First-principles data

With PET-OMAD-S (machine-learned potential), we obtain for Ag2CaS2 in No. 141 a shear modulus (VRH average) of 18.27 GPa, a VRH-averaged elastic modulus E of 48.78 GPa, an elastic stiffness c11 of 75.08 GPa, an elastic stiffness c12 of 19.28 GPa, an elastic stiffness c13 of 37.36 GPa and an elastic stiffness c33 of 132.7 GPa.
Calculations on Sn2Pd in No. 225 with PET-OMAD-S (machine-learned potential) yield a shear modulus (VRH average) of 14.30 GPa, a VRH-averaged elastic modulus E of 40.67 GPa, an elastic stiffness c11 of 115.8 GPa, an elastic stiffness c12 of 73.12 GPa, an elastic stiffness c44 of 10.89 GPa and a Poisson's ratio (Voigt–Reuss–Hill average) of 0.422.
With MACE-MPA-0 (machine-learned potential), we obtain for Cu8Ru in No. 139 a shear modulus (VRH average) of 52.37 GPa, a VRH-averaged elastic modulus E of 140.2 GPa, an elastic stiffness c11 of 233.8 GPa, an elastic stiffness c12 of 77.51 GPa, an elastic stiffness c13 of 129.0 GPa and an elastic stiffness c33 of 166.7 GPa.
Calculations on In2Au3Ti in No. 123 with MACE-MPA-0 (machine-learned potential) yield a shear modulus (VRH average) of 10.44 GPa, a VRH-averaged elastic modulus E of 30.00 GPa, an elastic stiffness c11 of 89.54 GPa, an elastic stiffness c12 of 74.60 GPa, an elastic stiffness c13 of 74.95 GPa and an elastic stiffness c33 of 81.15 GPa.
Calculations on Ga6InP7 in No. 160 with PET-OMAD-S (machine-learned potential) yield a shear modulus (VRH average) of 41.63 GPa, a VRH-averaged elastic modulus E of 105.6 GPa, an elastic stiffness c11 of 138.9 GPa, an elastic stiffness c12 of 47.10 GPa, an elastic stiffness c13 of 39.17 GPa and an elastic stiffness c33 of 153.5 GPa.
With PET-OMat-S (machine-learned potential), we obtain for InCu6Sb in No. 187 a shear modulus (VRH average) of 46.67 GPa, a VRH-averaged elastic modulus E of 120.6 GPa, an elastic stiffness c11 of 140.4 GPa, an elastic stiffness c12 of 65.28 GPa, an elastic stiffness c13 of 72.34 GPa and an elastic stiffness c33 of 179.1 GPa.
With PET-OMAD-S (machine-learned potential), we obtain for Ga5AlAs4Sb2 in P3m1 a shear modulus (VRH average) of 32.91 GPa, a VRH-averaged elastic modulus E of 83.08 GPa, an elastic stiffness c11 of 105.5 GPa, an elastic stiffness c12 of 40.86 GPa, an elastic stiffness c13 of 26.01 GPa and an elastic stiffness c33 of 127.4 GPa.
With PET-OMat-S (machine-learned potential), we obtain for HfTaAsP in P63mc a shear modulus (VRH average) of 75.29 GPa, a VRH-averaged elastic modulus E of 193.9 GPa, an elastic stiffness c11 of 218.7 GPa, an elastic stiffness c12 of 103.8 GPa, an elastic stiffness c13 of 126.5 GPa and an elastic stiffness c33 of 223.0 GPa.
Calculations on CoRuTa in No. 194 with PET-OMat-S (machine-learned potential) yield a shear modulus (VRH average) of 95.49 GPa, a VRH-averaged elastic modulus E of 253.2 GPa, an elastic stiffness c11 of 397.1 GPa, an elastic stiffness c12 of 193.8 GPa, an elastic stiffness c13 of 148.3 GPa and an elastic stiffness c33 of 407.4 GPa.
Calculations on V4InC2Sb in P-6m2 with SevenNet-0 (machine-learned potential) yield a shear modulus (VRH average) of 46.83 GPa, a VRH-averaged elastic modulus E of 127.4 GPa, an elastic stiffness c11 of 217.9 GPa, an elastic stiffness c12 of 135.7 GPa, an elastic stiffness c13 of 108.7 GPa and an elastic stiffness c33 of 225.5 GPa.
With PET-MAD-S 1.6 (machine-learned potential), we obtain for PbZnCu2O4 in No. 12 a shear modulus (VRH average) of 34.38 GPa, a VRH-averaged elastic modulus E of 94.20 GPa, a Poisson's ratio (Voigt–Reuss–Hill average) of 0.370, a speed of sound (longitudinal, polycrystalline) of 4.813 km/s, a polycrystalline transverse sound velocity of 2.186 km/s and a Debye temperature derived from elastic moduli of 309.1 K.
With MACE-MPA-0 (machine-learned potential), we obtain for Zn3CdO4 in Pmmm a shear modulus (VRH average) of 53.03 GPa, a VRH-averaged elastic modulus E of 142.9 GPa, a Poisson's ratio (Voigt–Reuss–Hill average) of 0.348, a speed of sound (longitudinal, polycrystalline) of 5.705 km/s, a polycrystalline transverse sound velocity of 2.756 km/s and a Debye temperature derived from elastic moduli of 413.7 K.
Calculations on B2 AgSc with PET-OMAD-S (machine-learned potential) yield a shear modulus (VRH average) of 32.17 GPa, a VRH-averaged elastic modulus E of 85.76 GPa, an elastic stiffness c11 of 107.4 GPa, an elastic stiffness c12 of 74.56 GPa, an elastic stiffness c44 of 50.32 GPa and a highest phonon frequency at q = 0 for the cell used in the calculation of 199.5 cm⁻¹.
Calculations on Cd3ZnMgTe5 in No. 1 with PET-OMat-S (machine-learned potential) yield a shear modulus (VRH average) of 14.52 GPa, a VRH-averaged elastic modulus E of 38.42 GPa, a highest phonon frequency at q = 0 for the cell used in the calculation of 237.7 cm⁻¹, a ΔE_mix vs. I-4 MgZn4Te5 and I-4 MgCd4Te5 of 1.465 meV per atom, a Poisson's ratio (Voigt–Reuss–Hill average) of 0.323 and a speed of sound (longitudinal, polycrystalline) of 3.290 km/s.
Calculations on Cs3In2I5 in C2/m with PET-MAD-S 1.6 (machine-learned potential) yield a shear modulus (VRH average) of 4.35 GPa, a VRH-averaged elastic modulus E of 11.38 GPa, a Poisson's ratio (Voigt–Reuss–Hill average) of 0.310, a speed of sound (longitudinal, polycrystalline) of 1.956 km/s, a polycrystalline transverse sound velocity of 1.027 km/s and a Debye temperature derived from elastic moduli of 92.26 K.
With MACE-MPA-0 (machine-learned potential), we obtain for V10CrMo in C2/m a shear modulus (VRH average) of 42.35 GPa, a VRH-averaged elastic modulus E of 118.8 GPa, a highest phonon frequency at q = 0 for the cell used in the calculation of 295.0 cm⁻¹, a ΔE_mix vs. Cmmm V5Cr and Cmmm V5Mo of 6.654 meV per atom, a Poisson's ratio (Voigt–Reuss–Hill average) of 0.403 and a speed of sound (longitudinal, polycrystalline) of 6.176 km/s.
With MACE-MPA-0 (machine-learned potential), we obtain for RuFeRb2O6 in No. 160 a shear modulus (VRH average) of 21.65 GPa, a VRH-averaged elastic modulus E of 56.12 GPa, a highest phonon frequency at q = 0 for the cell used in the calculation of 642.3 cm⁻¹, a Poisson's ratio (Voigt–Reuss–Hill average) of 0.296, a speed of sound (longitudinal, polycrystalline) of 4.213 km/s and a polycrystalline transverse sound velocity of 2.269 km/s.
With MACE-MPA-0 (machine-learned potential), we obtain for AuSi2P3 in Imm2 a shear modulus (VRH average) of 27.74 GPa, a VRH-averaged elastic modulus E of 75.37 GPa, a Poisson's ratio (Voigt–Reuss–Hill average) of 0.358, a speed of sound (longitudinal, polycrystalline) of 5.041 km/s, a polycrystalline transverse sound velocity of 2.368 km/s and a Debye temperature derived from elastic moduli of 295.6 K.
Calculations on Ga2SiS in No. 122 with MACE-MPA-0 (machine-learned potential) yield a shear modulus (VRH average) of 27.23 GPa, a VRH-averaged elastic modulus E of 71.40 GPa, an elastic stiffness c11 of 100.3 GPa, an elastic stiffness c12 of 52.76 GPa, an elastic stiffness c13 of 46.88 GPa and an elastic stiffness c33 of 79.23 GPa.
Calculations on GaLiAg2F6 in No. 225 with SevenNet-0 (machine-learned potential) yield a shear modulus (VRH average) of 22.36 GPa, a VRH-averaged elastic modulus E of 59.60 GPa, an elastic stiffness c11 of 81.10 GPa, an elastic stiffness c12 of 48.64 GPa, an elastic stiffness c44 of 27.70 GPa and a Poisson's ratio (Voigt–Reuss–Hill average) of 0.333.
With PET-OMat-S (machine-learned potential), we obtain for CdSnZn2Te4 in C2/m a shear modulus (VRH average) of 20.64 GPa, a VRH-averaged elastic modulus E of 53.98 GPa, a Poisson's ratio (Voigt–Reuss–Hill average) of 0.307, a speed of sound (longitudinal, polycrystalline) of 3.336 km/s, a polycrystalline transverse sound velocity of 1.759 km/s and a Debye temperature derived from elastic moduli of 194.8 K.
Calculations on SrAl2S4 in I422 with PET-OMat-S (machine-learned potential) yield a shear modulus (VRH average) of 21.44 GPa, a VRH-averaged elastic modulus E of 53.73 GPa, an elastic stiffness c11 of 53.48 GPa, an elastic stiffness c12 of 23.99 GPa, an elastic stiffness c13 of 16.95 GPa and an elastic stiffness c33 of 116.1 GPa.
Calculations on ZrTiZn2Si4 in P4mm with PET-OMAD-S (machine-learned potential) yield a shear modulus (VRH average) of 80.54 GPa, a VRH-averaged elastic modulus E of 197.4 GPa, an elastic stiffness c11 of 231.6 GPa, an elastic stiffness c12 of 93.29 GPa, an elastic stiffness c13 of 67.39 GPa and an elastic stiffness c33 of 175.5 GPa.
Calculations on niobia in No. 12 with r2SCAN (remark: doubtful: a label or description may not fit the structure that was computed) yield a shear modulus (VRH average) of 24.84 GPa and a VRH-averaged elastic modulus E of 65.89 GPa. As measured, Nb2O5 (P2/m) has a shear modulus of 58.5 GPa (polycrystal, 295 K, sonic resonance). As measured, Nb2O5 (phase not stated) has a Young's modulus of 180 GPa (298 K).
With SevenNet-0 (machine-learned potential), we obtain for AlZn4Sc in No. 216 a shear modulus (VRH average) of 12.29 GPa, a VRH-averaged elastic modulus E of 35.07 GPa, an elastic stiffness c11 of 92.11 GPa, an elastic stiffness c12 of 73.32 GPa, an elastic stiffness c44 of 14.71 GPa and a Poisson's ratio (Voigt–Reuss–Hill average) of 0.426.
Calculations on Al7P3Bi2Sb2 in No. 160 with PET-OMAD-S (machine-learned potential) yield a shear modulus (VRH average) of 26.79 GPa, a VRH-averaged elastic modulus E of 69.60 GPa, an elastic stiffness c11 of 94.19 GPa, an elastic stiffness c12 of 39.22 GPa, an elastic stiffness c13 of 35.14 GPa and an elastic stiffness c33 of 113.3 GPa.
With PET-OMAD-S (machine-learned potential), we obtain for Al4SbBi3 in No. 215 a shear modulus (VRH average) of 24.15 GPa, a VRH-averaged elastic modulus E of 60.04 GPa, an elastic stiffness c11 of 61.05 GPa, an elastic stiffness c12 of 27.91 GPa, an elastic stiffness c44 of 31.09 GPa and a Poisson's ratio (Voigt–Reuss–Hill average) of 0.243.
Calculations on CuAuBa2 in No. 38 with PET-MAD-S 1.6 (machine-learned potential) yield a shear modulus (VRH average) of 13.78 GPa, a VRH-averaged elastic modulus E of 35.73 GPa, a Poisson's ratio (Voigt–Reuss–Hill average) of 0.297, a speed of sound (longitudinal, polycrystalline) of 2.634 km/s, a polycrystalline transverse sound velocity of 1.416 km/s and a Debye temperature derived from elastic moduli of 147.7 K.
With LDA, we obtain for SnPbSSe in No. 160 a shear modulus (VRH average) of 35.70 GPa, a VRH-averaged elastic modulus E of 89.56 GPa, an elastic stiffness c11 of 107.6 GPa, an elastic stiffness c12 of 30.44 GPa, an elastic stiffness c13 of 46.00 GPa and an elastic stiffness c33 of 87.00 GPa.
With PET-OMat-S (machine-learned potential), we obtain for Li2MgZnAs2 in P-4m2 (1 + 1 superlattice) a shear modulus (VRH average) of 40.01 GPa, a VRH-averaged elastic modulus E of 95.25 GPa, a Poisson's ratio (Voigt–Reuss–Hill average) of 0.190, a speed of sound (longitudinal, polycrystalline) of 5.301 km/s, a polycrystalline transverse sound velocity of 3.278 km/s and a Debye temperature derived from elastic moduli of 404.5 K.
Calculations on Y2InC in R-3m with SevenNet-l3i5 (machine-learned potential) yield a shear modulus (VRH average) of 38.71 GPa, a VRH-averaged elastic modulus E of 99.43 GPa, an elastic stiffness c11 of 137.9 GPa, an elastic stiffness c12 of 61.54 GPa, an elastic stiffness c13 of 41.35 GPa and an elastic stiffness c33 of 130.3 GPa.
Calculations on BiInBa in No. 156 with PET-MAD-S 1.6 (machine-learned potential) yield a shear modulus (VRH average) of 13.54 GPa, a VRH-averaged elastic modulus E of 35.61 GPa, an elastic stiffness c11 of 58.08 GPa, an elastic stiffness c12 of 21.50 GPa, an elastic stiffness c13 of 26.74 GPa and an elastic stiffness c33 of 32.98 GPa.